First-principles data

## CuCoRhF6 in P312, spins 120° spiral
HSE06 results
remark: doubtful: differences from other cells or methods may come from unequal k-meshes, smearings or other settings
calculated Eg: 1.55 eV

## Al2Ga2PSb3 in C2, No. 5, keeping the Ga2Al2AsSb3 lattice
HSE06 results
calculated Eg: 1.37 eV

## BaAg2MnTe4 in I222
PBEsol results
calculated Eg: 0.00 eV

## AlFe2Se2 in I4/mmm, No. 139
HSE06 results
calculated Eg: 0.00 eV

## GaSe2 in P1, No. 1, +0.8% [100] uniaxial strain
M08-HX results
calculated Eg: 4.02 eV

## HfSiC2 in R3m, No. 160, keeping the TiSiC2 lattice
PBEsol results
calculated Eg: 0.51 eV

## CuYBaTe3 in Cmcm, No. 63
B3PW91 results
calculated Eg: 1.67 eV

## TaPd8 in I4/mmm
vdW-DF-C09 results
calculated Eg: 0.00 eV

## USSe in Pnma, No. 62
HSE06 results
remark: doubtful
calculated Eg: 0.25 eV

## Pt5S5O3 in Cm, No. 8
MS1 results
calculated Eg: 0.19 eV

## H6SeSBr2 in R3m, +1% biaxial strain in the (0001) plane, other dimensions held
HSE06+D3 results
calculated Eg: 5.43 eV

## NbTiSi4 in F222, No. 22
SCAN results
calculated Eg: 0.00 eV

## β-PbO
TASK results
calculated Eg: 3.50 eV
observed: band gap 2.5 eV (orthorhombic beta)

## Ga2Mn2Y2B in C2/m, No. 12, +1% biaxial strain parallel to (100), zero out-of-plane strain
HISS results
remark: doubtful: it relaxed to a cell whose proportions differ from the given one's by over 8%
calculated Eg: 0.00 eV

## Ga2SiSe in Cm, No. 8
vdW-DF-cx results
calculated Eg: 0.00 eV

## BaPd2Ga in Pmmn
TM results
calculated Eg: 0.00 eV

## Sn2InFe3 in P6/mmm, No. 191, 4 GPa
PBEsol results
calculated Eg: 0.00 eV

## Zn2Hg3Mg2Te7 in R3m, No. 160, -1.5% (10-10) biaxial strain
HSE06 results
calculated Eg: 0.92 eV

## CoIr2W in Cmcm, No. 63
r2SCAN results
calculated Eg: 0.00 eV

## GeBiSe3 in R-3, No. 148, keeping the SiBiSe3 lattice
HSE06+D3 results
remark: doubtful: two programs disagree under rev-vdW-DF2
calculated Eg: 1.13 eV

## Zr2LaKO6 in P4/mmm, No. 123
revTPSS results
calculated Eg: 3.12 eV

## Ba3SSe2 in P-3m1, No. 164, +1% (11-20) biaxial strain
evGW0@PBEsol results
calculated Eg: 3.49 eV

## Pt4TiSSe9 in P3m1, on the lattice of Hf4TiSSe9
rVV10 results
calculated Eg: 0.16 eV

## Co3VB2 in P6/mmm, No. 191
PBEsol+DMFT results
calculated Eg: 0.00 eV

## Sn2CuNi8In in P3m1, No. 156, keeping the PdNi8CuSn2 lattice
vdW-DF-cx results
calculated Eg: 0.00 eV

## Co4Hf5Ge in P4/mmm, No. 123
PBEsol results
calculated Eg: 0.00 eV

## C4N5S3 in P-1, at 4.5 GPa
optB88-vdW results
calculated Eg: 0.00 eV

## Ni2WSi3 in R3m, No. 160
r2SCAN results
calculated Eg: 0.00 eV

## PbAgLu in P6_3mc, No. 186
TPSS results
calculated Eg: 0.00 eV

## Ni3Sr2O8 in C2/m, No. 12
HSE06 results
calculated Eg: 2.26 eV

## WTa3Se6 in R3, No. 146
HSE06 results
calculated Eg: 0.00 eV

## SrIrRhO6 in P312
r2SCAN results
calculated Eg: 0.00 eV